Crystal  Symmetry  Method  Bulk modulus [GPa]  observed
CrWN2  Amm2  r²SCAN  276  -
Mg3ZrPt2  Pmc21  r²SCAN  99  -
LiBa2B5O10  P21/m  r²SCAN  77  -
SrAu2Al2  P4/nmm  r²SCAN  82  -
Ag8SF6  R-3  r²SCAN  72  -
Y3Ga2  I4/mcm  r²SCAN  64  -
Ti2AuGa3  Imm2  r²SCAN  132  -
HgCd7Te8  F-43m  r2SCAN+rVV10  43  -
Ca2NiAuN  P4/mmm  r²SCAN  84  -
ScZrZn6  P-6m2  r²SCAN  100  -
Sc3S2  R-3c  r²SCAN  92  -
Ca5Si2Sb  I4/mcm  r²SCAN  44  -
Mn4NiAuN2  P-6m2  r²SCAN  143  -
Sr2EuCu2NbO8  I4/mcm  r²SCAN  143  -
γ-orthorhombic B  -  r²SCAN  227  bulk modulus 227 GPa (gamma-B, orthorhombic, single crystal, single-crystal XRD under pressure)
MgMn2Br6  C2/m  r2SCAN+U+rVV10  22  -
Ta4Pd  Fmmm  r²SCAN  206  -
Ti2Bi  I4/mmm  r²SCAN  75  -
YSc2Ni  Pnma  r²SCAN  63  -
Pt7Cu2  P-31m  r²SCAN  248  -
NbVW2S8  Pmm2  r2SCAN+rVV10  56  -
NbV2Ru3  P4/mmm  r²SCAN  252  -
Y6Rh5Cu  Cmmm  r²SCAN  108  -
Zn2O(SO4)  C2/m  r²SCAN  63  -